* CaAuP (space group P6_3/mmc): r2SCAN meta-GGA volume 20.8 A^3/atom
* MnCrBr4 (space group P21212): r2SCAN+U+rVV10 volume 26.3 A^3/atom
* AgMn2FeSe4 (space group P-42m): r2SCAN meta-GGA volume 24.7 A^3/atom
* phenacite (Be2SiO4): r2SCAN0 volume 8.7 A^3/atom; vs measured: volume = 8.82 Å³/atom (diffraction)
* BaRu2B2 (space group Fddd): r2SCAN meta-GGA volume 16.0 A^3/atom
* K6O(CO3)2 (space group R-3): r2SCAN meta-GGA volume 17.3 A^3/atom
* RhPtAg2Cd4 (space group P4/mmm): r2SCAN meta-GGA volume 17.5 A^3/atom
* BeMoN2 (space group P6_3/mmc): r2SCAN meta-GGA volume 8.3 A^3/atom
* LiSbBr6 (space group R-3): HSEsol volume 28.4 A^3/atom
* Ba5Re3O15Cl (space group P6_3cm): r2SCAN meta-GGA volume 16.9 A^3/atom
* Hf2VN3 (space group C2/m): r2SCAN meta-GGA volume 11.0 A^3/atom
* Y3PdAl3Si2 (space group P-62m): r2SCAN meta-GGA volume 19.4 A^3/atom
* TaOs (space group Pm-3m): r2SCAN meta-GGA volume 15.9 A^3/atom
* ScTiSi (space group P-62m): DFT (PBE) volume 18.0 A^3/atom
* HP-KB3O5: r2SCAN+rVV10 volume 10.1 A^3/atom
* TlPaWO6 (space group Ima2): r2SCAN meta-GGA volume 18.1 A^3/atom
* Au2TcI6 (space group R-3): r2SCAN+rVV10 volume 32.8 A^3/atom
* P2O2ClF3 (space group P21): r2SCAN+rVV10 volume 16.8 A^3/atom
* U4Ru7As6 (space group Im-3m): r2SCAN meta-GGA volume 17.1 A^3/atom; vs measured: volume = 16.85 Å³/atom (diffraction)
* Cs2S (space group P4/nmm): r2SCAN+rVV10 volume 40.2 A^3/atom; vs measured: Cs2S (Pnma): volume = 39.93 Å³/atom (diffraction)
* Ra2CrWO6 (space group I4/mmm): r2SCAN+U+rVV10 volume 14.3 A^3/atom
* Sr3MnN3H (space group P2_1/m): r2SCAN meta-GGA volume 16.4 A^3/atom
* Cs2AlBr5 (space group I4/mcm): r2SCAN+rVV10 volume 43.5 A^3/atom
* K4Cu3Cl8 (space group Cmmm): r2SCAN+rVV10 volume 26.6 A^3/atom